{"formula": "delafossite LuAgO2", "sg": "R-3m", "xc": "MS2", "average volume per atom [Å3/atom]": 15}
{"formula": "TiHfCN", "sg": "P4/mmm", "case": "biaxially strained by +1% in the (001) plane", "xc": "r2SCAN", "DOS within ~0.2 eV of EF [states/eV per atom]": 0.281, "average vF [10⁵ m/s]": 6.983}
{"formula": "TiReS4", "sg": "P-6m2", "xc": "LDA", "DOS within ~0.2 eV of EF [states/eV per atom]": 0.783}
{"formula": "GaIn3PAs3", "sg": "Amm2", "xc": "PBE", "cell length a [angstrom]": 4.254, "unit-cell parameter b [angstrom]": 8.519, "cell parameter along the c axis [angstrom]": 12.06, "density [g cm⁻³]": 5.089, "mean nearest-neighbour distance [angstrom]": 2.543}
{"formula": "PbSiGe2", "sg": "Pmm2", "case": "+1.6% uniaxial strain along [100], other dimensions held", "xc": "PET-MAD-S 1.6 (machine-learned potential)", "ΔE vs. the undeformed cell [meV atom⁻¹]": 2.096, "stress along the uniaxial loading direction (positive for tension) [GPa]": 1.562}
{"formula": "MgGeAs2", "sg": "Pna2_1", "xc": "PBE", "lowest optical-branch frequency at the BZ center (negative for an imaginary mode) [cm⁻¹]": 52.60}
{"formula": "rock-salt InAs", "sg": "Fm-3m", "xc": "GFN1-xTB (tight binding)", "remark": "without LO-TO splitting", "highest Γ-point phonon frequency [cm⁻¹]": 208, "experiment": "InAs (F-43m): highest zone-centre phonon 221.8 cm⁻¹ (polycrystal, 295 K, micro-Raman)"}
{"formula": "WVS4", "sg": "P-6m2", "case": "biaxially strained by +1% in the (0001) plane", "xc": "HSE06", "calculated energy gap [eV]": 0.0}
{"formula": "Cs5Sr2As3", "sg": "I4/mmm", "case": "biaxially strained by +1.5% in the (100) plane", "xc": "PBE", "remark": "doubtful: the gap is so narrow that the bands may be crossed or inverted", "calculated direct band gap [eV]": 0.028}
{"formula": "ordered InSe0.5S0.5", "sg": "P-6m2", "xc": "r2SCAN+rVV10", "remark": "doubtful: it includes the strain energy of another functional's geometry", "formation energy from the elements [eV/atom]": -0.7}
{"formula": "InGa2P3", "sg": "P6_3mc", "xc": "PET-OMat-S+D3(BJ) (machine-learned potential)", "average volume per atom [Å3/atom]": 22}
{"formula": "2H-TaS2", "xc": "PBE+D3(BJ)", "DOS within ~0.2 eV of EF [states/eV per atom]": 0.742}
{"formula": "cubic NaMn7O12", "xc": "PBE+U", "max. atomic spin moment ms [μB]": 3.970}
{"formula": "CuHfF6", "sg": "P-1", "xc": "PET-MAD-S 1.6 (machine-learned potential)", "remark": "doubtful", "polycrystalline shear modulus in the Voigt-Reuss-Hill approximation [GPa]": 17.80, "VRH Young's modulus [GPa]": 42.77, "Poisson's ratio (Hill)": 0.201, "aggregate compressional wave velocity VP [km s⁻¹]": 2.951, "aggregate shear-wave velocity VS [km s⁻¹]": 1.804, "Debye temperature from elastic constants [K]": 249.0}
{"formula": "Sr2HfTiO6", "sg": "Amm2", "case": "biaxially strained by -1.5% in the (100) plane", "xc": "PBE", "ΔE vs. the undeformed cell [meV atom⁻¹]": 4.809, "average of the two in-plane principal stresses (tension taken as positive) [GPa]": -3.980}
{"formula": "TaWSe4", "sg": "P-6m2", "xc": "r2SCAN+D3(BJ)", "formation energy from the elements [eV/atom]": -0.8}